With HISS, we obtain for NiSi2 in Fm-3m (-2.25% biaxial strain in the (110) plane) a V/N of 12 Å^3/atom. Experimentally, unstrained NiSi2 (Fm-3m) has a volume of 13.17 Å³/atom (diffraction).
Calculations on Ga₆AsP₂Sb₃ in C2/m (on the lattice of In6AsP2Sb3) with r2SCAN (remark: without LO-TO splitting) yield a highest optical phonon frequency at Γ of 213 cm-1.
With TPSSh, we obtain for Ag2Zn2TeO6 in C2/m (at 4 GPa) a computed Eg (direct) of 1.668 eV.
With HSE06, we obtain for Rh2AuAl in P4/mmm an elastic stiffness c44 of 132.6 GPa.
Calculations on LuTaO₄ in P2/c (+0.8% uniaxial strain along [010]) with PET-MAD-S 1.6 (machine-learned potential) (remark: without LO-TO splitting) yield a highest optical phonon frequency at Γ of 791 cm-1.
Calculations on VZn₂Ga in P4/mmm with vdW-DF2 yield a formation enthalpy of 0.0 eV atom⁻¹.
Calculations on Cs2MnCl5Br in I4mm with MACE-MPA-0 (machine-learned potential) yield a Hill shear modulus of 4.98 GPa, a Hill Young's modulus EH of 11.78 GPa, an elastic stiffness c11 of 13.17 GPa, an elastic stiffness c12 of 2.56 GPa, an elastic stiffness c13 of 2.37 GPa and an elastic stiffness c33 of 14.83 GPa.
With optB88-vdW, we obtain for Ca₂SeH₂ in P3̄m1 an effective mass of electrons of 0.52 mₑ.